First-principles data

* WMoSi3C5 in R3m, #160: hybrid DFT (HSE06) volume 11.3 Å³/atom
* ordered Sc0.5In0.5N in R3m, #160, -1.5% (0001) biaxial strain: DD-RSH-CAM calculated smallest direct gap 2.450 eV
* thorium nitride iodide in P4/nmm, #129: MACE-MPA-0+D3(BJ) (machine-learned potential) lowest optical phonon at the zone centre (negative if imaginary) 64.86 cm⁻¹
* ScCdAlO4 in R3m, #160: PET-OMAD-S (machine-learned potential) volume 11.7 Å³/atom
* ordered Mg0.25Cd0.75S in C2/m, #12: hybrid DFT (HSE06) formation energy -0.87 eV/atom
* C6N6O3 in P63/m, #176, at 1 GPa: DD-r2SCANH calculated smallest direct gap 4.839 eV
* BaBi2B2O7 in R32, #155: AM05 hole mass (harmonic mean over directions) 1.385 m_e
* PtCu2Al in P4/mmm: EAM (force field) (remark: doubtful: it relaxed to a cell whose proportions differ from the given one's by over 8%) volume 13.2 Å³/atom
* beta-HgS in F-43m: hybrid DFT (HSE06) calculated band gap 0.35 eV; vs experiment: HgS (F-43m): optical gap 0.54 eV (film, absorption edge from transmission and reflection)
* CdIn2GeSbAs3 in Cm, #8: PET-OMat-S (machine-learned potential) formation energy -0.11 eV/atom
* EuInAlGe2 in P3m1, #156: hybrid DFT (HSE06) formation energy -0.39 eV/atom
* Zr8LiPdAg2 in I4/mmm, #139: DFT (LDA) (remark: doubtful: it includes the strain energy of another functional's geometry) energy of mixing from Zr4PdAg and Zr4LiAg in the P4/mmm structure -12.73 meV/atom
* AgSn4 in Ccce, #68: hybrid DFT (HSE06) lowest optical phonon at the zone centre (negative if imaginary) 22.85 cm⁻¹
* B1 indium arsenide, -2% (001) biaxial strain: DFT (LDA) calculated band gap 0.00 eV; vs experiment: unstrained InAs (phase not stated): band gap 0.36 eV (300 K, thermal band gap)
* SrAg5 in F-43m, #216, at 0.5 GPa: DFT-PBEsol (remark: without LO-TO splitting) highest zone-center phonon frequency 233 cm-1
* CaZn4Si3 in P4/mmm, #123: PET-OMat-S (machine-learned potential) volume 18.0 Å³/atom
* NiCuSn4 in P4/mmm, #123: DFT-PBEsol formation energy -0.12 eV/atom
* ordered In0.4Ga0.6Sb in Imm2, #44: DFT (LDA) (remark: doubtful: it includes the strain energy of another functional's geometry) formation energy -0.09 eV/atom
* NbHf3C4 in Pmmm: MACE-MPA-0 (machine-learned potential) (remark: without LO-TO splitting) highest zone-center phonon frequency 672 cm-1
* FrGaO2 in I-42d, #122, -3.6% (001) biaxial strain, out-of-plane dimension fixed: DFT (r2SCAN) lowest optical phonon at the zone centre (negative if imaginary) 34.64 cm⁻¹, mean electronic relative permittivity 3.587, long-wavelength refractive index (mean over directions) 1.894, birefringence (extraordinary less ordinary index) -0.010
* potassium fluoroselenite in P21/m, #11, [100] axis strained by +1.6%, remaining dimensions unchanged: GW (G0W0 from r2SCAN) calculated smallest direct gap 7.189 eV
* L21 MnRh2Sb: LDA (VWN) density of states within about 0.2 eV of the Fermi level 1.053 states/eV per atom, mean Fermi velocity 2.852 10⁵ m/s, spin polarisation near the Fermi level -35.21 %, largest spin moment on one atom 3.711 μB
* VFe2ScN in P4/mmm: PBEsol+DMFT largest lasting moment of a d shell in the paramagnet 1.106 μB, largest instantaneous moment of a d shell 2.051 μB, mass enhancement of the quasiparticles 2.452
* LuSbI6 in C2, #5: HSE06+D3(BJ) bulk modulus 15 GPa
* tin monoxide in P63mc, #186: r2SCAN+rVV10 lowest optical phonon at the zone centre (negative if imaginary) 32.96 cm⁻¹
* ordered Cd0.4Hg0.6S in R3m, #160: PBE0+SOC calculated band gap 1.54 eV
* ordered Cd0.25Zn0.75Se0.75Te0.25 in P3m1, #156: DFT-PBEsol bulk modulus 55 GPa
* PtAu5 in C2/m, #12: hybrid DFT (HSE06) calculated band gap 0.00 eV
* In2BP3 in Imm2, #44: DFT-PBEsol density 4.652 g/cm³, mean distance to the nearest neighbour 2.173 Å, lattice constant a 3.741 Å, lattice constant b 11.43 Å, lattice constant c 5.566 Å, mean distance from the In site to its 4 nearest neighbours 2.519 Å
* NaAgAl2S2Te2 in C2, #5: hybrid DFT (HSE06) (remark: doubtful: it includes the strain energy of another functional's geometry) energy of mixing from AgAlSTe and NaAlSTe in the I212121 structure 0.202 meV/atom
* Ca2ZrFeO6 in Fm-3m, #225: DFT-PBEsol density of states within about 0.2 eV of the Fermi level 0.330 states/eV per atom, spin polarisation near the Fermi level -100 %, largest spin moment on one atom 1.607 μB
* hexagonal lanthanum oxide, +1.5% strain applied along the [11-20] axis: DFT (r2SCAN) energy relative to the unstrained cell 1.001 meV/atom, uniaxial stress, positive in tension 1.299 GPa